Computed values

A15 Ta<sub>3</sub>Sn, Zr replacing Ta (ZrTa), 1 out of 24
functional: PBE
remark: doubtful
density of electronic states g(E) within roughly 0.4 eV on either side of the Fermi level: 0.960 states/eV per atom

ordered Sn<sub>0.5</sub>Ge<sub>0.5</sub>O<sub>2</sub> (space group Cmmm, #65), N replacing O (NO) (next to 1 Ge and 2 Sn), 1 out of 16
functional: HSE06@PBE
theoretical largest spacing between adjacent energy levels near the Fermi level: 2.574 eV
theoretical energy gap between occupied and unoccupied states: 2.574 eV
net spin magnetic moment per cell: 1 μB
maximum local spin moment: 0.289 μB

InGaSbBi (space group R3m)
functional: PET-MAD-S 1.6 (machine-learned potential)
lowest ω<sub>opt</sub>(Γ) (< 0 if imaginary): 37.21 cm-1

BO<sub>2</sub>N (space group Pmm2, #25), atomically thin sheet, thickness 1 layer
functional: LDA
remark: doubtful
CBM depth below vacuum: 7.52 eV

copper (Cu), (311) facet, 8.5 Å thick layer
functional: LDA
surface formation energy: 2.11 J m⁻²
experiment: Cu (Fm-3m): mean surface energy = 1.7 J/m² (approximate, solid-vapour)

ordered Sc<sub>0.5</sub>In<sub>0.5</sub>N (space group C2/m, #12), (100) facet, 13.6 Å thick layer
functional: PET-OMat-S (machine-learned potential)
surface formation energy: 0.84 J m⁻²

pyrite palladium diselenide, (001) facet, 6.3 Å thick layer
functional: PBEsol
E<sub>vac</sub> − E<sub>F</sub>: 5.05 eV
experiment: PdSe2 (puckered pentagonal layered, Pbca): work function = 4.88 eV (film, 20 layers, Kelvin probe force microscopy)

3R-MoSSe (space group R3m, #160), atomically thin sheet, layer count 2
functional: PET-MAD-S 1.6+D3(BJ) (machine-learned potential)
cleavage energy E<sub>cl</sub>: 0.49 J m⁻²

Cd4Te3Se (space group P-43m)
functional: PET-MAD-S 1.6 (machine-learned potential)
ω<sub>max</sub>(Γ) of the simulation cell: 156.7 cm-1
alloy formation enthalpy from the F-43m parent compounds CdSe and CdTe: 9.228 meV/atom

Hf<sub>2</sub>MnAs<sub>2</sub> (space group Cm, #8)
functional: SevenNet-l3i5 (machine-learned potential)
cell volume per atom: 17.6 A^3/atom

PdNiSi2 (space group P21), (100) surface, 4.5 Å film
functional: WC
E<sub>vac</sub> − E<sub>F</sub>: 4.79 eV

Heusler ZrCo<sub>2</sub>Sn, (110) facet, 6.6 Å thick layer
functional: PBEsol
surface formation energy: 1.77 J m⁻²

BaScGeSi, thin film exposing the (010) face, ≈8-Å-thick layer with the outermost Ge substituted by Al, indices in the ordered crystal's lattice basis
functional: PBE
density of electronic states g(E) within roughly 0.2 eV on either side of the Fermi level: 0.879 states/eV per atom

ordered Sn<sub>0.25</sub>Ge<sub>0.75</sub> (space group P3m1, #156), (11-20) facet, film thickness: 6.2 Å, termination: H
functional: PBEsol
theoretical band-gap energy: 1.71 eV

ordered InP<sub>0.5</sub>As<sub>0.5</sub> (space group P3m1, #156), Si replacing As (SiAs) (site 3 of 3), 8.33% Si doping
functional: LAK
remark: doubtful: the moment doesn't fit the electron count, so bands are partly filled on this k-mesh
net spin magnetic moment per cell: 0.555 μB
maximum local spin moment: 0.082 μB

VMoN<sub>2</sub> (space group P6<sub>3</sub>/mmc, #194), (10-10) facet, 9.7 Å thick layer
functional: PBE
average nearest-neighbor distance ⟨d<sub>NN</sub>⟩: 2.059 angstrom
distance between the top and bottom atomic planes of the slab: 8.630 angstrom
minimum atomic pair distance r<sub>min</sub>: 1.993 angstrom

B2 ScAl, Pd replacing Al (PdAl), 1 out of 16
functional: r²SCAN+SOC
density of electronic states g(E) within roughly 0.4 eV on either side of the Fermi level: 0.513 states/eV per atom

α-LiGaO2 (space group R-3m)
functional: PBE
theoretical minimum vertical band gap: 4.192 eV
experiment: LiGaO2 (orthorhombic, Pna21): band gap = 5.6 eV

GeSi5N8 (space group Pm)
functional: PBE
mean N–neighbor distance (3 nearest neighbors): 1.765 angstrom

YLuTa<sub>2</sub>O<sub>8</sub> (space group P2, #3), Ti replacing Ta (TiTa) (site 2 of 2), 1 out of 4
functional: PBEsol
ΔE<sub>sub</sub>: 2.16 eV

perovskite barium zirconium sulfide (space group Pnma, #62), (100) facet, 14.2 Å thick layer
functional: PBEsol
surface formation energy: 0.58 J m⁻²

AlPO4 (space group P21)
functional: PBEsol
E<sub>form</sub>: -2.70 eV atom⁻¹
experiment: AlPO4 (phase not stated): formation enthalpy = -1733.8 kJ/mol (single crystal, 298 K)

PdGa<sub>5</sub> (space group I4/mcm, #140), neutral Pd vacancy (VPd), 24-atom simulation cell, Pd-rich chemical potentials
functional: PBEsol
E<sub>form</sub>: 2.07 eV

SrCu<sub>2</sub>O<sub>3</sub> (space group Pmmn, #59), (100) facet, 9.9 Å thick layer
functional: MACE-MPA-0 (machine-learned potential)
remark: doubtful
surface formation energy: 0.72 J m⁻²